First-principles data

We ran r²SCAN+D3(BJ) on trigonal Ca2H3Br in P-3m1 and found that its calculated band gap is 2.12 eV.

When rhombohedral SrMg2TeO6 in R-3 (at 10 GPa) is calculated with r2SCAN meta-GGA, the lowest optical phonon at the zone centre (negative if imaginary) is 101.2 cm⁻¹, the mean electronic relative permittivity is 3.165, the long-wavelength refractive index (mean over directions) is 1.779 and the birefringence (extraordinary less ordinary index) is 0.037.

We ran DFT (PBEsol) on tetragonal Be2Zn2STe3 in P-4m2 and found that its mean electron mass is 0.20 m_e.

We ran rev-vdW-DF2 on rocksalt ZrC in Fm-3m (-2% uniaxial strain along [111]) (remark: without LO-TO splitting) and found that its top optical phonon is 443 cm-1. In experiments on unstrained ZrC (Fm-3m), the zone-centre TO phonon is 13 THz (zone-centre optical mode, TO and LO not distinguished).

When rhombohedral Sn2O3 in R-3 is calculated with DFT (PBEsol), the energy of formation is -1.53 eV/atom.

When hexagonal YPdAs in P6_3mc is calculated with TM, the volume is 19.4 Å³/atom.

We ran MACE-MPA-0 (machine-learned potential) on trigonal YbCd2Sb2 in P-3m1 (remark: without LO-TO splitting) and found that its top optical phonon is 133 cm-1.

When orthorhombic PbCdSn2Se4 in Pmmm is calculated with SevenNet-0 (machine-learned potential), the lowest optical phonon at the zone centre (negative if imaginary) is -56.99 cm⁻¹.

We ran DFT (PBEsol) on tetragonal Mg4GeSe5 in I4/m (+1% biaxial strain in the (001) plane) and found that its volume is 20.9 Å³/atom.

When Li4Mg2Cd2BiSb3 in Fmm2 is calculated with r2SCAN meta-GGA, the volume is 25.0 Å³/atom.

We ran r2SCAN meta-GGA on trigonal InAlN2 in P3m1 (at 7.5 GPa) and found that its change in volume is -4.029 %.

When monoclinic wolframite-type CuWO4 in P2/c is calculated with DFT (PBEsol) (remark: not the ground state), the volume is 10.7 Å³/atom. As measured, CuWO4 (P-1) has a volume of 11.10 Å³/atom (diffraction).

When Al2In2PAsSb2 in Cm is calculated with r²SCAN+SOC, the volume is 28.0 Å³/atom.

When Fr2PdH6 in Fm-3m is calculated with optB86b-vdW, the volume is 20.4 Å³/atom.

We ran SevenNet-l3i5 (machine-learned potential) on hexagonal RbNa5H6 in P-62m and found that its volume is 16.6 Å³/atom.

When orthorhombic SrTiSi2O7 in Cmcm (+0.75% uniaxial strain along [001]) is calculated with evGW0@r²SCAN, the calculated band gap is 7.59 eV.